Calculated properties

Formula, Space group, Case, Functional, Computed smallest direct gap [eV], expt.
ordered ZnS₀.₅Se₀.₅, "P3m1, #156", -, HSE06@PBE, 2.392, -
NbBiNa₂O₆, "R3, #146", lattice fixed to that of Na₂TaNbO₆, r²SCAN+rVV10, 2.254, -
InScO₃, "R3c, #161", lattice fixed to that of InGaO₃, r²SCAN+rVV10, 4.005, -
HfSi₂N₄, "P2₁/m, #11", -, HSE06@PBE, 3.609, -
Pb2SnZrO6, P4/mmm, -, HSE06@PBE, 3.581, -
beta-Ga2O3, C2/m, +1.5% biaxial strain in the (001) plane, PBEsol, 2.034, "unstrained Ga2O3 (β, C2/m): smallest direct gap = 4.9 eV (ARPES)"
ordered Mg₀.₇₅Zn₀.₂₅O, "P3m1, #156", -, GW (G0W0 from PBEsol), 3.924, -
2H-molybdenum ditelluride, -, "+2% biaxial strain in (0001), no Poisson relaxation", rev-vdW-DF2, 0.889, "MoTe2 (P63/mmc): smallest direct gap = 1.06 eV (roughly, as the A exciton's energy, at an unstated temperature, by spectroscopic ellipsometry, on exfoliated multilayer flakes)"